When MgSiO3 (R32) is calculated with r2SCAN meta-GGA, the calculated smallest direct gap is 6.196 eV. Experimentally, MgSiO3 (enstatite, Pbca) has a band gap of 8.8 eV (300 K, normal-incidence specular reflectance). When Cd₂Cl₆Zn (#12) (under biaxial strain of +1.6% in the (010) plane, other dimensions fixed) is calculated with HSE06@PBE, the calculated smallest direct gap is 5.000 eV. When AlGa₃In₂P₆ (#8) ([010] axis strained uniaxially by +1.5%) is calculated with DFT (PBEsol), the calculated smallest direct gap is 1.149 eV. We ran PBE0+D3(BJ)-ATM on GeO₆Se₂ (#14) (fixed TiSe₂O₆ cell) and found that its calculated smallest direct gap is 5.064 eV. As measured, unstrained GeO6Se2 (P21/c) has a band gap of 5.27 eV (powder, optical diffuse reflectance). We ran GLLB-SC on MoSe₄W (#187) (under biaxial strain of +2.4% in the (0001) plane, other dimensions fixed) and found that its calculated smallest direct gap is 1.346 eV. In the lab, unstrained MoSe4W (alloy, P63/mmc) shows a smallest direct gap of 1.6 eV (80 K, reflectance). When O₃SiZn (#12) is calculated with HSE06@PBE, the calculated smallest direct gap is 4.535 eV. When S₂Se₂SnTi (#156) (fixed HfSnS₂Se₂ cell) is calculated with PBE+D3(BJ), the calculated smallest direct gap is 0.347 eV. When CaMnO₂ (#141) is calculated with DFT (PBE), the calculated smallest direct gap is 1.508 eV. We ran HSE06+D3(BJ)-ATM on O₂SnZn (#99) and found that its calculated smallest direct gap is 2.646 eV. We ran HSEsol on Mn₄O₃S₃ (#155) (ε_biax = +3% in the (0001) plane) (remark: doubtful: the step to a band edge, which was taken from another method's bands, may not hold here) and found that its calculated smallest direct gap is 1.114 eV. When BaO₆SrTi₂ (#107) is calculated with r2SCAN meta-GGA, the calculated smallest direct gap is 2.247 eV. In experiments on BaO6SrTi2 (alloy, Pm-3m), the smallest direct gap is 3.96 eV (film, optical transmittance). When Zr2Co2AsSb (R3m) is calculated with WC, the calculated smallest direct gap is 1.075 eV. We ran GW (G0W0 from LDA) on rock-salt PbTe (Fm-3m) and found that its calculated smallest direct gap is 1.006 eV. As measured, it has a smallest direct gap of 0.32 eV (rocksalt, 300 K, direct). We ran GW (G0W0 from PBE) on Al₂Ga₃InN₆ (#156) and found that its calculated smallest direct gap is 1.866 eV. When LiNa₃S₄ (#164) (ε_biax = +1.2% in the (0001) plane) is calculated with vdW-DF-cx, the calculated smallest direct gap is 1.447 eV. We ran HSE06@PBE on C₂SiSn (#186) (under biaxial strain of -2.4% in the (0001) plane, other dimensions fixed) and found that its calculated smallest direct gap is 3.087 eV.